Computed values

Calculations on Li₆CoSn₂ (space group No. 189) (in the unit cell of Li₆CoBi₂) with LDA yield a spin polarization near the Fermi level of -59.96 % and a maximum atom-resolved spin moment of 1.296 μ_B.

Calculations on Sr₃ZrRuO₇ (space group No. 107) with PBEsol yield a spin polarization near the Fermi level of -23.01 % and a maximum atom-resolved spin moment of 1.029 μ_B.

Calculations on MnPd₂Ni (space group No. 25) ([100]–[010] shear strain: +5.4%) with PBEsol (remark: doubtful) yield a spin polarization near the Fermi level of -7.21 %.

With LDA, we obtain for Fe₂Co₃Ag₃ (space group No. 99) (-0.75% uniaxial strain parallel to [001]) (remark: doubtful) a spin polarization near the Fermi level of -57.01 %.

With PBEsol, we obtain for Ba2La2MnO6 (space group I4/mmm) (remark: doubtful) a spin polarization near the Fermi level of -34.22 %.

With PBEsol, we obtain for a 2D sheet of VTe₂ (vanadium ditelluride) a spin polarization near the Fermi level of -23.06 %.

With PBEsol, we obtain for ordered Hf₀.₅Ti₀.₅NbO₄ (space group No. 35) (+1.5% (010) biaxial strain) (remark: doubtful) a spin polarization near the Fermi level of 49.36 %.

With PBEsol, we obtain for a sheet of VSnSe4 (+1% uniaxial strain in its plane, at right angles to a shortest lattice vector) (remark: doubtful) a spin polarization near the Fermi level of 47.94 % and a maximum atom-resolved spin moment of 0.816 μ_B.

Calculations on MoReSe₄ (space group No. 187) with rVV10 yield a spin polarization near the Fermi level of 32.11 %.

Calculations on Li₃Ni₄NbO₈ (space group No. 12) (AFM stacking of FM (010) layers) with PBE (remark: doubtful) yield a spin polarization near the Fermi level of 39.51 %.

With PBEsol, we obtain for Mn₃Co₅ (space group No. 229) a spin polarization near the Fermi level of 3.32 % and a maximum atom-resolved spin moment of 2.718 μ_B.

With PBE, we obtain for CsCl-type BeCo (remark: doubtful) a spin polarization near the Fermi level of -52.08 %.

Calculations on VHfCN (space group No. 123) with RPBE (remark: doubtful) yield a spin polarization near the Fermi level of 15.02 % and a maximum atom-resolved spin moment of 0.251 μ_B.

Calculations on Sr₂NiWO₆ (strontium nickel tungstate) (space group No. 124) with PBEsol (remark: not the ground state) yield a spin polarization near the Fermi level of -25.63 %, a maximum atom-resolved spin moment of 1.093 μ_B and a ΔE relative to the I4/m configuration of 87.28 meV atom⁻¹. Experimentally, Sr2NiWO6 (tetragonal B-site ordered double perovskite, I4/m) has an ordered moment of 1.9 μB (for Ni, 1.5 K, neutron powder diffraction).

Calculations on Mn₂Fe₂CoNi₃ (space group No. 99) (pressure: 5 GPa) with WC (remark: doubtful) yield a spin polarization near the Fermi level of 16.98 %.

Calculations on ordered Sr₀.₅Ca₀.₅MnBi₂ (space group No. 99) (-1.2% uniaxial strain parallel to [100]) with PBEsol (remark: not the ground state) yield a spin polarization near the Fermi level of -21.54 %, a maximum atom-resolved spin moment of 3.786 μ_B, a strain-induced change in total energy of 0.644 meV atom⁻¹ and a uniaxial stress (tension positive) of -0.674 GPa.